Cs2ZrF4Br2 in P4/mmm, +2% uniaxial strain along [001]
functional: LDA
remark: doubtful: it includes the strain energy of another functional's geometry
energy relative to the unstrained cell: 5.277 meV/atom

AlV₃O₆ in R3, uniaxial strain ε = -1.2% along [0001]
functional: PBE
net magnetic moment: 0.60 μB/atom

hcp cadmium in P6₃/mmc, (101̄0)-plane biaxial strain: -1.5%
functional: revPBE+D3(BJ)
calculated band gap: 0.00 eV
expt.: unstrained Cd (P63/mmc): band gap 0 eV (a metal, no gap)

KScZr2O6 in Pmm2, at 6 GPa
functional: PBEsol
longest distance from Zr to its first shell of neighbours: 2.082 Å
change in volume: -5.678 %

Zr₂VRu₃Si₃ in Amm2
functional: LDA
remark: doubtful
formation energy: -0.79 eV/atom

ZnS in P6222
functional: rev-vdW-DF2
remark: doubtful
mean distance to the nearest neighbour: 2.381 Å

NaAgSe in P4/nmm
functional: r2SCAN
hole mass (harmonic mean over directions): 0.272 m_e

Fe3Co2Ni in P4/mmm, -3.6% biaxial strain in the (001) plane, other dimensions held
functional: PBEsol
mean distance to the nearest neighbour: 2.371 Å
shortest distance from Co to its first shell of neighbours: 2.367 Å
longest distance from Co to its first shell of neighbours: 2.752 Å

SRO (SrRuO₃) in I4/mcm, +3% strain along [001], no Poisson relaxation
functional: PET-OMat-S (machine-learned potential)
energy relative to the unstrained cell: 8.458 meV/atom
uniaxial stress, positive in tension: 6.967 GPa

Pb₄SSe₃ in I4/mmm, uniaxial strain ε = +2.25% along [001]
functional: PBEsol
lattice constant a: 6.044 Å
lattice constant c: 24.78 Å
density: 8.057 g/cm³
mean distance to the nearest neighbour: 3.013 Å
shortest distance from Se to its first shell of neighbours: 3.022 Å
longest distance from Se to its first shell of neighbours: 3.208 Å

Ru2FeSn in Fm-3m
functional: revPBE
net magnetic moment: 1.04 μB/atom
expt.: saturation moment per atom 0.825 μB (Heusler, 77 K, in a field of 7 kOe)

HfZr₂TiO₈ in C222, uniaxial strain ε = -0.8% along [001]
functional: PET-OMat-S (machine-learned potential)
lowest optical phonon at the zone centre (negative if imaginary): 97.49 cm⁻¹

LaAgO₂ in R3̄m, under an applied pressure of 2.5 GPa
functional: r2SCAN+D3(BJ)
volume: 18.7 Å³/atom

arsenic triiodide (AsI₃) in P3̄1m
functional: GLLB-SC
calculated smallest direct gap: 3.016 eV

MgZr in R3̄m
functional: LDA
density of states within about 0.2 eV of the Fermi level: 0.557 states/eV per atom
mean Fermi velocity: 4.449 10⁵ m/s

Hf₂ZrTiSi₄ in Pm, (010)-plane biaxial strain: -1.6%
functional: r2SCAN
lattice constant a: 5.115 Å
lattice constant b: 3.784 Å
lattice constant c: 6.721 Å
density: 7.766 g/cm³
mean distance to the nearest neighbour: 2.545 Å
shortest distance from Si to its first shell of neighbours: 2.428 Å

rock-salt titanium carbide in Fm3̄m
functional: MEAM (force field)
volume: 10.8 Å³/atom
expt.: volume 10.13 Å³/atom (diffraction)

Ge₂ZrTiO₆ in P4/mmm
functional: HSE06
calculated band gap: 2.19 eV

ScTaBi₂Cl₂ in P2/m
functional: PBE+D3(BJ)
volume: 24.1 Å³/atom

Co₃Fe in Pm3̄m
functional: revPBE
net magnetic moment: 1.89 μB/atom

GeSn₇ in P4̄3m, uniaxial strain ε = +1.6% along [110]
functional: r2SCAN
volume: 33.9 Å³/atom

AuTlH₄ in Cmmm
functional: optB88-vdW
calculated band gap: 0.00 eV

Mg₃Zn₂O₅ in R3̄m
functional: HSE06
calculated band gap: 4.00 eV

wurtzite aluminum nitride
functional: LDA
mean electron effective mass: 0.32 m_e